DFT results

ilmenite-type MgGeO3 (space group R-3) by PET-OMAD-S (machine-learned potential) → mean atomic volume 10 Å^3/atom; vs measured: volume 9.67 Å³/atom (diffraction)
perovskite rubidium manganese trifluoride (space group Pm-3m, cubic) by GGA-PBEsol (remark: not the ground state) → mean atomic volume 15 Å^3/atom
SbSe3 (space group P4/mmm, tetragonal) by PBE+D3(BJ) → mean atomic volume 24 Å^3/atom
8H-zinc sulphide (space group P63mc, hexagonal), uniaxial [0001] strain of +3% by LDA → mean atomic volume 19 Å^3/atom; vs measured: unstrained ZnS (8-layer polytype, P63mc): volume 19.71 Å³/atom (diffraction)
FeCoPdRh (space group Pmmm, orthorhombic) by PET-OMat-S (machine-learned potential) → mean atomic volume 13 Å^3/atom
L12 Cu3Au (space group Pm-3m, cubic) by EAM (force field) → mean atomic volume 13 Å^3/atom; vs measured: volume 13.08 Å³/atom (diffraction)
LaAgSb2 (space group P4/nmm, tetragonal) by PET-OMat-S (machine-learned potential) → mean atomic volume 27 Å^3/atom
HgMg7S6Te2 (space group P3m1, trigonal) by GGA-PBEsol → mean atomic volume 25 Å^3/atom
MnFePd6 (space group P4/mmm, tetragonal) by GGA-PBE → mean atomic volume 15 Å^3/atom
IrPd2NiGe2 (space group P-4m2), -1.2% uniaxial strain along [100] by GGA-PBEsol → mean atomic volume 14 Å^3/atom
Sn4S5SeTe2 (space group Cm, monoclinic), under biaxial strain of +1.5% in the (010) plane by GGA-PBEsol → mean atomic volume 26 Å^3/atom
Zr3Cu2Zn (space group Fd-3m, cubic) by rSCAN → mean atomic volume 17 Å^3/atom